Computed values

Compound; Symmetry; Case; Theory; Remark; Result; lab value
ordered Hf0.5Zr0.5N; P-3m1; -1.5% uniaxial strain along [11-20]; LDA; -; "density of states within about 0.2 eV of the Fermi level 0.279 states/eV per atom; energy relative to the unstrained cell 4.136 meV/atom; uniaxial stress, positive in tension -7.516 GPa"; -
Cd3MnTe4; Pmm2; +3% biaxial strain in the (001) plane; LDA; -; magnetic moment 0.00 μB per atom; -
lead strontium hafnium oxide PbSrHf2O6; Amm2; -; SevenNet-l3i5 (machine-learned potential); without LO-TO splitting; highest zone-center phonon 727 cm⁻¹; -
CdZnS2; P63mc; +2% biaxial strain in the (10-10) plane; LDA; -; volume 21.8 Å³ per atom; -
Li3V3S5Se; Cm; +1.5% biaxial strain in the (001) plane; PBEsol; -; "longest distance from S to its first shell of neighbours 2.663 Å; strain normal to the (001) plane -1.282 %"; -
niobium vanadium nitride Nb3V2N5; Amm2; -1% biaxial strain in the (100) plane; PET-OMat-S (machine-learned potential); -; volume 10.0 Å³ per atom; -
intermetallic Rb5Sr2Bi3; I4/mmm; -; r2SCAN+rVV10; -; calculated band gap 0.19 eV; -
Ga2AlAs3; P3m1; -; GFN1-xTB (tight binding); -; lowest optical phonon at the zone centre (negative if imaginary) 42.81 cm⁻¹; -
In2O3; Pbca; -; MACE-MPA-0 (machine-learned potential); -; volume 13.0 Å³ per atom; In2O3 (R-3c): volume = 12.61 Å³/atom (diffraction)
indium lithium sulfide InLiS; P4/mmm; -; WC; -; formation energy -0.58 eV per atom; -
P2S5; Fdd2; -; LDA; -; electron effective mass 0.63 electron masses; -
scandium bismuth iron oxide Sc2BiFeO6; Cm; -; PBE; -; largest spin moment on one atom 4.303 μB; -
ScGe2NbO8; I-4; -; MACE-MPA-0 (machine-learned potential); -; volume 10.4 Å³ per atom; -
potassium silver chloride K2AgCl3; P-3m1; -; GW (G₀W₀@LDA); -; calculated band gap 4.97 eV; -
calcium selenide CaSe2; I4/mmm; +3% uniaxial strain along [001]; PBE+D3(BJ); -; volume 25.9 Å³ per atom; -
Sr2MnBiO6; Fm-3m; -; PBEsol; -; "density 6.777 g/cm³; mean distance to the nearest neighbour 2.113 Å; lattice constant a 8.065 Å; mean distance from the Mn site to its 6 nearest neighbours 1.898 Å"; -
intermetallic Pt3Ni3Sn2; P-4m2; -1.6% uniaxial strain along [110]; PBEsol; -; mean transverse strain 0.498 %; -
NbGeC2; P3m1; -; MACE-MPA-0 (machine-learned potential); -; formation energy 0.22 eV per atom; -
1T-ZrSe2; P-3m1; -; SCAN; -; calculated band gap 0.62 eV; band gap = 1.18 eV
indium aluminum phosphide InAl2P3; P3m1; at 6 GPa; PBE; -; volume 21.1 Å³ per atom; -
Hf2Te3S3; -; sheet, +1% biaxial strain in its plane; LDA; -; density of states within about 0.2 eV of the Fermi level 0.219 states/eV per atom; -
HfTi3Si8; C222; -1% biaxial strain in the (001) plane; PBEsol; -; "density of states within about 0.4 eV of the Fermi level 0.326 states/eV per atom; energy relative to the unstrained cell 3.804 meV/atom; mean in-plane stress, positive in tension -3.909 GPa"; -
hafnium zirconium nitride HfZrN; Pm; +1.5% biaxial strain in the (001) plane; r²SCAN; -; "density of states within about 0.4 eV of the Fermi level 0.451 states/eV per atom; energy relative to the unstrained cell 6.345 meV/atom; mean in-plane stress, positive in tension 5.210 GPa"; -
magnesium tin oxide MgSnO2; P4mm; at 6 GPa; HSE06@PBE; -; calculated band gap 1.31 eV; -
ordered GaTe0.5Se0.25S0.25; P3m1; -2.4% biaxial strain in the (0001) plane; PET-MAD-S 1.6+D3(BJ) (machine-learned potential); -; lowest optical phonon at the zone centre (negative if imaginary) 20.07 cm⁻¹; -
AlSi2NbO8; I-4m2; -; MACE-MPA-0+D3(BJ) (machine-learned potential); -; bulk modulus 243 GPa; -
GaAlN2; Pm; -1.5% biaxial strain in the (100) plane; PBEsol; -; volume 8.7 Å³ per atom; -
intermetallic Ti4CoNiCu2; P4mm; +1.2% biaxial strain in the (110) plane; PBE; -; strain normal to the (110) plane -0.968 %; -
β-MgCl2; -; -; SevenNet-0+D3(BJ) (machine-learned potential); -; "elastic constant C44 4.54 GPa; Poisson's ratio (Hill average) 0.249"; -
2H-WSe2; -; -0.8% uniaxial strain along [1-100]; MACE-MPA-0+D3(BJ) (machine-learned potential); -; "energy relative to the unstrained cell 0.781 meV/atom; uniaxial stress, positive in tension -1.536 GPa"; -
yttrium tantalum oxide YTaO4; P-4m2; -; HSE06@PBE; -; calculated smallest direct gap 4.784 eV; YTaO4 (C2/c): band gap = 5.0 eV (transmittance)
ErRuNiSi2; I-4m2; -; PBE; -; volume 15.8 Å³ per atom; -